1. Cu7Ag2 [P-31m]: PBEsol (remark: without LO-TO splitting) highest phonon wavenumber at q = 0 (without LO–TO splitting) 234 cm⁻¹
2. MoZn [I4/mmm], +1% biaxial strain in the (100) plane: r2SCAN unit-cell parameter c 12.05 Å, theoretical density 8.915 g/cm³, average nearest-neighbor distance ⟨d_NN⟩ 2.647 Å, shortest bond length from Zn to its first coordination sphere 2.649 Å, longest Zn–X distance (X = first-shell neighbor) 3.162 Å, lattice strain perpendicular to the (100) planes -0.733 %
3. Mo2 Ta3 W3 [Immm]: PBEsol lowest Γ-point phonon frequency excluding acoustic modes (imaginary reported as negative) 89.86 cm⁻¹
4. Co2 Cu1 Pt1 [Pmmm]: LDA net magnetic moment μ 0.90 μB/atom
5. C5H5FIN [P21/m]: PBEsol+D3(BJ) calculated E_gap 1.89 eV
6. Ag7 Ru1 [I4/mmm]: LDA net magnetic moment μ 0.00 μB/atom
7. Co2 Li1 Zr2 [Immm], [010] axis strained uniaxially by -3%: PBEsol optical reflectance for 589 nm light 53.67 %, refractive index at 589 nm 3.287, k (589 nm) 3.162, refractive index at 193 nm 0.751, k (193 nm) 2.102
8. Bi2OS2 [P4/nmm]: HISS calculated minimum direct energy gap 1.448 eV, hole conductivity effective mass (directional harmonic mean) 0.158 m_e [measured: optical gap 0.99 eV (from a Tauc plot that assumes a direct transition, at an unstated temperature, by diffuse reflectance, on a powder)]
9. Co2 Ni1 O6 Ti1 [R3]: PET-OMat-S (machine-learned potential) G_H 90.89 GPa, Young's modulus (Voigt–Reuss–Hill average) 234.5 GPa, stiffness matrix element C11 313.6 GPa, stiffness matrix element C12 143.5 GPa, stiffness matrix element C13 126.2 GPa, stiffness matrix element C33 267.2 GPa
10. CsOsF6 [R-3m]: SevenNet-l3i5 (machine-learned potential) V/N 19.2 A^3/atom
11. As1 B1 Mn1 O1 [Pmc21], external pressure of 6 GPa: r2SCAN net magnetic moment μ 0.00 μB/atom
12. Cu3 Pt1 [Pm-3m], [110] axis strained uniaxially by +1.5%: r2SCAN V/N 12.6 A^3/atom
13. Zr2NbMo3 [R-3m]: PET-MAD-S 1.6 (machine-learned potential) heat of formation -0.12 eV per atom
14. C8H5NiS5 [P21]: HISS maximum site-projected spin moment 0.612 μB
15. NbRu2Zn [Fm-3m], on the lattice of WRu2Zn: HSEsol stiffness matrix element C44 136.3 GPa, Poisson's ratio from the Hill-averaged bulk and shear moduli 0.330, polycrystalline longitudinal sound velocity 6.382 km s⁻¹, polycrystalline shear wave velocity 3.215 km s⁻¹, Debye temperature from elastic constants 449.2 K
16. ilmenite-type LiNbO3: LDA (remark: doubtful: it includes the strain energy of another functional's geometry) heat of formation -2.87 eV per atom [measured: LiNbO3 (rhombohedral, R3c): formation enthalpy -1342 kJ/mol (powder, 298 K, oxide melt solution calorimetry with thermochemical cycle)]